DFT results

When C54H58Ge2 [P-1] is calculated with rVV10, the lowest optical phonon frequency at Γ (imaginary shown as negative) is 12.52 1/cm.
We ran mBEEF on TiMoSi2C4 [P3m1] and found that its calculated band gap is 0.00 eV.
We ran PET-OMat-S (machine-learned potential) on W2CoNiSi2 [R-3m] and found that its K_0 is 186 GPa.
When GaB4N3P2 [R3m] is calculated with r²SCAN, the enthalpy of formation is -0.41 eV per atom.
We ran r²SCAN on ZnAc2O4 [I4/mmm] (under biaxial strain of -0.5% in the (001) plane) and found that its average electron effective mass is 0.49 m₀.
We ran r²SCAN on CoNi12Cu3 [P4/mmm] and found that its K_0 is 209 GPa.
When TiMoCo [P3m1] is calculated with MACE-MPA-0 (machine-learned potential), the lowest optical phonon frequency at Γ (imaginary shown as negative) is 22.13 1/cm.
We ran HSE on ordered Sn0.8Ge0.2Te [R-3m] and found that its calculated E_g (direct) is 0.243 eV.
When V2MoO8 [Cmm2] (+2% biaxial strain in the (010) plane) is calculated with PET-OMAD-S (machine-learned potential), the strain energy per atom is 4.857 meV atom⁻¹ and the average in-plane stress (σ_xx + σ_yy)/2 (tensile > 0) is 2.931 GPa.
We ran r2SCAN+D3(BJ) on Ta8SeS3 [I4mm] (at 12 GPa) and found that its relative volume change is -8.308 %.
When CoIn6 [P4/mmm] (-2% uniaxial strain along [100]) is calculated with r²SCAN, the lattice constant c is 8.189 angstrom, the ρ_calc is 7.732 g/cm3, the mean NN distance is 2.804 angstrom, the shortest bond length from In to its first coordination sphere is 2.659 angstrom, the maximum first-shell bond length around indium is 3.433 angstrom and the avg. transverse strain ε_T is 0.659 %.
We ran mBEEF on TaWMoS6 [Cm] (+2% biaxial strain in the (001) plane) and found that its calculated band gap is 0.00 eV.
We ran TASK on CH4 [I-43m] (at 1 GPa) (remark: doubtful) and found that its hole effective mass (harmonic mean over directions) is 1.861 m₀.
We ran SCAN+rVV10 on ZrTaSTe3 [P3m1] and found that its volume per atom is 26.5 Å³ per atom.
We ran r²SCAN on AuNi2InSn4 [P-3m1] (under biaxial strain of -0.5% in the (11-20) plane) and found that its volume per atom is 20.6 Å³ per atom.
We ran HSE06+D3 on C6H2F4O2 [P2_1/c] (at 1 GPa) and found that its volume per atom is 10.1 Å³ per atom.
When Ca2RuCoSn4 [Amm2] is calculated with MACE-MPA-0 (machine-learned potential), the volume per atom is 21.9 Å³ per atom.
Experimentally, HgCr2O4 (Fd-3m) has an ordered moment of 1.74 μB (for Cr, assuming a single magnetic phase, at a low temperature, by neutron diffraction, on a polycrystal). We ran HSE on HgCr2O4 [I4_1/amd] and found that its calculated E_g (direct) is 3.336 eV and its max. atomic spin moment m_s is 2.481 μ_B.
When Cr2Mn3Al [P4/mmm] (at 10 GPa) is calculated with r²SCAN, the relative volume change is -3.592 %.
We ran r²SCAN on TiTa2Si2 [P4/mbm] and found that its calculated band gap is 0.00 eV.
We ran r2SCAN+D3(BJ) on Hf2NbSnS8 [P2/m] (ε = +2% along [001], all other strain components zero) and found that its mean NN distance is 2.511 angstrom, its shortest bond length from Nb to its first coordination sphere is 2.486 angstrom and its maximum first-shell bond length around niobium is 2.497 angstrom.
We ran PET-OMat-S (machine-learned potential) on NbRu2Li [Fm-3m] (at the lattice parameters of NbRu2Zn) and found that its longitudinal sound velocity v_l (polycrystalline) is 5.138 km/s, its transverse elastic wave velocity in the polycrystal is 2.450 km/s and its elastic Debye temperature θ_D is 333.5 K.
When Ca2Ni4AgP3 [P-4m2] is calculated with GGA-PBEsol, the calculated band gap is 0.00 eV.
When Li3CrH6 [C2/m] is calculated with GAM, the calculated band gap is 2.53 eV.